First-principles data

Formula, Space group, System, Functional, Remark, Calculated band gap [eV], experiment
MnP-type RhSb, -, -, hybrid DFT (HSE06), -, 0.00, -
Cu4C4N4TeSeS2, Cm, -, evGW0@r²SCAN, -, 3.05, -
MoSn2O6(001), P4_2/mnm, film thickness 4.9 Å, hybrid DFT (HSE06), doubtful, 0.35, -
Sc2Pd2Sn(100), P4/mbm, film thickness 11.2 Å, hybrid DFT (HSE06), -, 0.00, -
Ni2Cu2Al3, R3m, -, DFT-PBEsol, -, 0.00, -
Sc6Ir5Pt, Cmmm, "(010) surface, 19.9 Å film", DFT (r2SCAN), -, 0.00, -
Al2InGaN4, Cm, -, PBEsol+D3(BJ), -, 1.58, -
LaCrCl2F4, I4/mmm, -, hybrid DFT (HSE06), -, 4.08, -
YbCu2Si2(100), I4/mmm, film thickness 7.8 Å, hybrid DFT (HSE06), -, 0.00, "bulk YbCu2Si2 (I4/mmm): band gap = 0 eV (a metal, no gap)"
hexagonal VSi2, -, -, HISS, -, 0.00, "band gap = 0 eV (a metal, no gap)"
YSc5Ga2O2, Amm2, -, DFT (r2SCAN), -, 0.00, -
NiCu3, I4/mmm, "(100) surface, 7.1 Å film", hybrid DFT (HSE06), -, 0.00, "bulk Cu0.75Ni0.25 (alloy, Fm-3m): band gap = 0 eV (metallic, no gap)"
InGa3Te2S2, Pm, -, HSE06+D3(BJ), -, 0.93, -
Zr4Ru, P-1, -, DFT (r2SCAN), -, 0.00, -
Ag5Al6, C2/m, -, DFT-PBEsol, -, 0.00, -
Fe3PdNi6, P2_1/m, -, DFT (r2SCAN), -, 0.00, -
HfNiGe, F-43m, -, DFT (LDA), -, 0.58, -
BeCN2, -, "(100) film, about 9 Å thick (on the ordered crystal's own axes)", sX-LDA, -, 4.89, -
Rh3Ga, Pm-3m, "(311) surface, 11.4 Å film", hybrid DFT (HSE06), -, 0.00, -
BaAuSn, -, "thin film exposing the (11-20) face, with a thickness of about 12 Å", TM, -, 0.00, -
CaCuPtGe2(100), I-4m2, film thickness 8.4 Å, DFT-PBEsol, -, 0.00, -
Ni2CuGe4(10-11), R-3m, film thickness 9.8 Å, BEEF-vdW, -, 0.00, -
FeNb2S6, C2/m, "2D slab, layer count 2", hybrid DFT (HSE06), -, 0.00, -
CsLiPbSe2, -, "thin film exposing the (001) face, approximately 10 Å thick, indexed in the ordered unit cell, with Tl on the outermost Cs sites", DFT-PBEsol, -, 1.05, -
MgPbSnSe3, P3m1, -, TASK, -, 0.95, -
TaW2S3Se3, Cm, -, DFT (LDA), -, 0.00, -
K3InBr4(100), I4/mmm, film thickness 13.1 Å, hybrid DFT (HSE06), -, 3.62, -
GdPdSb, P6_3mc, -, hybrid DFT (HSE06), -, 0.00, -
NbFe4Pt5, P4/mmm, -, hybrid DFT (HSE06), -, 0.00, -
Y4Ag, I4/mmm, "(101) surface, 10.4 Å film", SOGGA, -, 0.00, -
MnFe2Ni2(110), P4/mmm, film thickness 5.2 Å, hybrid DFT (HSE06), -, 0.00, -
CoPt4(110), I4/m, film thickness 12.9 Å, PBEsol+DMFT, -, 0.00, -